Computed values

Formula  Space group  Case  Functional  Remark  Result  experimental value
tetragonal Bi2HgO2S2  P-4m2  -  r2SCAN  -  magnetic moment per atom 0.00 μB per atom  -
orthorhombic potassium thulium zirconium selenide (KTmZrSe4)  Pnma  -  HSE06  4f levels left out  calculated min. direct gap 1.52 eV  -
monoclinic gallium aluminum oxide (Ga11AlO18)  Cm  -  r²SCAN+rVV10  -  rigidity modulus 82 GPa; modulus of elasticity 215 GPa  -
monoclinic promethium aluminum nitride (Pm8Al3N6)  P21/m  -  r2SCAN  -  average volume per atom 18.6 Å³/atom  -
rhombohedral tantalum silver aluminum carbide (Ta2Ag2Al2C)  R-3m  -  r2SCAN  -  bulk modulus 140 GPa  -
Mg10Cd4SnTe16  Imm2  -  HSE06  -  calculated Eg 1.38 eV  -
orthorhombic La2GdHfO5N  Cmc21  -  r2SCAN  -  maximum local magnetic moment 6.84 μ_B; magnetization 0.00 T; FM stabilisation energy against the most favourable competing order -3 meV per magnetic atom  -
Hf3GeSi5  Cmcm  (011) surface  r2SCAN  -  WF 4.56 eV  -
Ba3Y2Zr2Si16N28  Cm  interstitial He  r2SCAN  -  interstitial helium binding energy -0.08 eV; relaxation volume of one He interstitial 0.3 Å³; net cell magnetic moment change ΔM for one added He atom 0.00 μ_B  -
Ti2Ni4Pd5Al  P4/mmm  (112) surface, no spin  LDA  -  surface formation energy 2.44 J/m²  -
monoclinic Sr2SiS4  P21/m  -  evGW0 from r²SCAN  -  Eg^dir (evGW₀) 5.16 eV  band gap 4.35 eV (monoclinic P21/m, powder, diffuse reflectance)
Rb2HfTe3  P21/c  -  r²SCANh  -  enthalpy of formation -1.24 eV atom⁻¹  -
tetragonal titanium molybdenum telluride (TiMoTe)  I4/mmm  -  r2SCAN  -  average volume per atom 19.6 Å³/atom  -
cubic lithium gallium aluminum oxide (LiGa2Al3O8)  P4332  H_i defect  derived from HSE06, and from the study of a defect (r²SCAN, against HSE06's band edges)  -  ΔEf(H⁺) for EF at the donor level of hydrogen 2.71 eV  -
trigonal cobalt germanide (Co5Ge)  P-3m1  (0001)-oriented surface  r2SCAN  -  WF 4.71 eV  -
trigonal Bi4As2S3  P-3m1  -  r²SCAN+rVV10  -  enthalpy of formation -0.21 eV atom⁻¹  -
monoclinic CsCu3Co4Mn2O12  C2/m  -  r²SCAN+U  the magnetic order is undecided  magnetic moment per atom 0.27 μB per atom  -
Pd2InGa  P4/mmm  -  r2SCAN  -  mass per unit volume 10.31 g/cm³; signed distance to the hull of all other phases (positive above) 49 meV atom⁻¹; cohesive energy per atom 3.93 eV atom⁻¹; total DOS at the Fermi energy 0.36 per eV per atom  -
hexagonal hafnium tungsten nitride (Hf2W3N6)  P63/mcm  single oxygen impurity atom  r2SCAN  -  solution energy of O on the N site -3.37 eV; E_sol(O_N) at the solubility limit 1.06 eV; O_N defect relaxation volume ΔV_rel 1.1 Å³  -
triclinic Sc17TaMo2TcO36  P1  -  r2SCAN  the magnetic order is undecided  magnetic moment per atom 0.05 μB per atom  -
chalcopyrite-type BeSiP2  -  (211)-oriented surface  r²SCAN+rVV10  -  surface formation energy 1.44 J/m²  -
orthorhombic manganese aluminum boride (Mn4AlB5)  Pmmm  -  r2SCAN  -  average volume per atom 8.7 Å³/atom  -
hexagonal Lu-Re-Ru compound Lu2ReRu3  P63/mmc  (11-22)-oriented surface  r2SCAN  -  surface formation energy 2.25 J/m²  -
stannite CZTSe  -  H_i defect  a hydrogen-like model (on r²SCAN's band mass)  a hydrogen-like estimate  EC − ED 0.01 eV; energy separation between the deepest defect level and the nearest band edge 0.01 eV  -